Crystal, Space group, Functional, Computed smallest direct gap [eV], experiment
orthorhombic AlGa₃N₄, "Pmm2, orthorhombic", HSE06@PBE, 2.636, "AlGa3N4 (alloy, P63mc): band gap = 3.95 eV (film, 106 nm, 300 K, spectroscopic ellipsometry)"